We ran r2SCAN meta-GGA on rhombohedral GeSi (#166) and found that its average volume per atom is 21 Å^3/atom.

We ran r2SCAN meta-GGA on orthorhombic KBa2GaO4 (#62) and found that its calculated energy gap is 4.1 eV.

When tetragonal ZrTiRu4Sn2 (#123) is calculated with HSE06 hybrid DFT, the calculated energy gap is 0.6 eV.

We ran HSE06 hybrid DFT on KTlBaZn2Si2Te8 (P222) and found that its average volume per atom is 33 Å^3/atom.

When monoclinic Ti6IrNbO16 (#12) is calculated with r2SCAN meta-GGA, the average volume per atom is 11 Å^3/atom.

We ran HSE06 hybrid DFT on Ge3Si (P-4m2) and found that its total magnetic moment per atom is 0.0 Bohr magnetons per atom.

When NaAlSn5 (P21) is calculated with r²SCAN+rVV10, the calculated density is 4.84 g/cm^3, the energy relative to the most stable decomposition products is 29 meV per atom and the cohesive energy per atom is 3.23 eV per atom.

We ran HSE06 hybrid DFT on monoclinic GaAlO3 (#12) (temperature: 300, grain: 20) and found that its lattice thermal conductivity along the most conductive direction at 300 K from the Boltzmann transport equation with HSE06 is 34.71 W/(m K), its average lattice thermal conductivity without isotope scattering at 300 K from the Boltzmann transport equation using HSE06 is 26.15 W/(m K), its relative weight of the four-phonon channel in the scattering of phonons that carry heat, from HSE06-based Boltzmann transport at 300 K is 3.0 %, its phonon MFP at 50% of cumulative κL at 300 K from the HSE06 Boltzmann transport equation is 70.6 nm, its lattice thermal conductivity along the a axis at 300 K from the Boltzmann transport equation with HSE06 is 19.37 W/(m K) and its phononic thermal conductivity κph parallel to the crystallographic b axis at 300 K from the BTE at the HSE06 level is 34.71 W/(m K).

We ran r²SCAN+U, with HSE06's ε∞ on NiAs2O4 (P42/mbc) and found that its total (electronic + ionic) dielectric constant is 8.

We ran r²SCAN+rVV10 on triclinic CaGe2O5 and found that its E_f is -2.4 eV per atom.

When monoclinic GeTe2O8 (#9) is calculated with HSE06 hybrid DFT, the calculated energy gap is 3.5 eV.

When Ca2AgNi2V2O8(AsO4) (I41/acd) is calculated with r²SCAN+U (remark: the magnetic order is undecided), the total magnetic moment per atom is 0.2 Bohr magnetons per atom.

We ran r2SCAN meta-GGA on the (100) surface of Cd3Te2S (Cmc21) and found that its specific surface energy is 0.2 J/m2.

When orthorhombic ScTe2 (#71) (spin-orbit: if heavy) is calculated with the Boltzmann equation for a metal (on r²SCAN's electron-phonon coupling, with PBEsol's spin-orbit correction), the phonon contribution to the electrical resistivity at 300 K at the r2SCAN level, with any spin-orbit coupling (SOC) correction included is 46.36 μΩ-cm, the phonon-limited electrical resistivity at 300 K in the lowest-resistivity direction is 18.21 μΩ-cm, the electrical resistivity anisotropy ratio (max/min) is 35.39, the electron mean free path λ at 300 K (r2SCAN, with any SOC correction) is 5.6 nm, the Drude relaxation time at 300 K (r2SCAN, with any spin-orbit correction) is 7.7 fs and the r2SCAN resistivity of a square wire of width 8 nm at 300 K, including any spin-orbit correction is 20.7 μΩ-cm.

We ran r2SCAN meta-GGA on tetragonal Sc3Pt4Zn (#123) and found that its total magnetic moment per atom is 0.0 Bohr magnetons per atom.

When monoclinic Li2CaSnGeTe4 (#8) is calculated with r²SCAN with spin-orbit coupling, the overall single-axis fraction of the CBM spin texture (r2SCAN) is 82 % and the r2SCAN VBM valley splitting is 0.000 meV.

When tetragonal divanadium nitride (#136) is calculated with r2SCAN meta-GGA, the average interband ε2 from 800 to 2500 nm is 44.9, the spectrally averaged (700–1350 nm) volume-normalised absorption of a small nanosphere in water is 3.4 μm² per μm³ and the spectrally averaged (400–700 nm) volume-normalised absorption of a small nanosphere in water is 14.4 μm² per μm³.

We ran r2SCAN meta-GGA on CuAlS2 (P-4m2) and found that its compression modulus is 90 GPa. Experimentally, CuAlS2 (I-42d) has a bulk modulus of 99 GPa (300 K, X-ray diffraction under pressure).

We ran HSE06 hybrid DFT on trigonal tantalum dioxide fluoride (#152) and found that its calculated energy gap is 4.7 eV. In experiments on TaO2F (perovskite-type with empty A site, Pm-3m), the band gap is 4.1 eV (powder, diffuse reflectance).

We ran r²SCAN+rVV10 on KMgP (P4/nmm) and found that its calculated density is 2.13 g/cm^3, its energy relative to the most stable decomposition products is -172 meV per atom and its cohesive energy per atom is 2.91 eV per atom.

When rhombohedral Cu6V2SeS7 (#160) (temperature: 300, grain: 50) is calculated with Boltzmann equation in r²SCAN+rVV10, the r2SCAN BTE lattice thermal conductivity at 300 K, averaged over x, y and z is 9.07 W/(m K), the lowest directional κL at 300 K (r2SCAN, phonon BTE) is 8.79 W/(m K), the ratio of largest to smallest principal lattice thermal conductivity at 300 K from the phonon Boltzmann equation at the r²SCAN level is 1.10, the average relative linewidth ⟨Γ/ω⟩ at 300 K from the r2SCAN phonon Boltzmann equation is 1.37 %, the off-diagonal share of the lattice thermal conductivity at 300 K from r2SCAN Boltzmann transport is 1.35 % and the average lattice thermal conductivity at 300 K for a grain size of 50 nm (r2SCAN+rVV10) is 2.7 W/(m K).

When RuVO4 (Cmmm) is calculated with r2SCAN meta-GGA, the shear modulus of elasticity is 111 GPa and the elastic modulus is 291 GPa.

When FeGaAl2O6 (R3) is calculated with r²SCAN+U, the total magnetic moment per atom is 0.0 Bohr magnetons per atom.

We ran r2SCAN meta-GGA on tetragonal RbAlGeSiO6 (#88) and found that its E_f is -2.6 eV per atom.